compound  symmetry  method  cell volume per atom [Å³/atom]  experiment
CaLa2TaSb5  Cmcm  r²SCAN  27.8  -
hexagonal LiBH4  P63mc  PBE  9.4  -
Cs3Cr2H3F6  Cm  r²SCAN+rVV10  17.7  -
Tl3Fe2Cl9  P63mc  r²SCAN+U+rVV10  24.5  -
CsRb2BiF6  P21  r²SCAN  22.4  -
LaCo4Si2B2  P-4  PBE  12.9  -
Rb2HgTe  Fm-3m  r²SCAN  40.0  -
ZrNi2Al3  P6/mmm  r²SCAN  14.6  -
MgZn2S3  Cmc21  r²SCAN  20.6  -
Ba2Ga3PbH3  P3m1  r²SCAN  20.9  -
RbAuCl3  C2/m  HSEsol  29.7  -
Cs3YF6  Fm-3m  HSE06  25.0  Cs3YF6 (I4/mmm): volume 23.21 Å³/atom (diffraction)
TlAuCl2  Pa-3  r²SCAN  30.9  -
MgCl2·H2O  P21  r²SCAN  15.2  -
Li4SiSe4  I-42m  r²SCAN  22.7  -
CaNiPt3O8  R-3m  r²SCAN+U  13.8  -
2H-barium manganite  P63/mmc  r²SCAN+rVV10  13.3  volume 13.54 Å³/atom (diffraction)
Y2MgPd2  P4/mbm  PBE  22.6  -
Cs3Sb7  R-3  r²SCAN+rVV10  44.0  -
FeIrO4  P21/c  r²SCAN+U  10.6  -
EuMoCN  R3m  PBE  12.6  -
Rb5I3BrCl  I4mm  r²SCAN+rVV10  44.6  -
IrTcCl6  P-31m  r²SCAN+rVV10  23.6  -
LiLuPtIn  F-43m  r²SCAN  18.4  -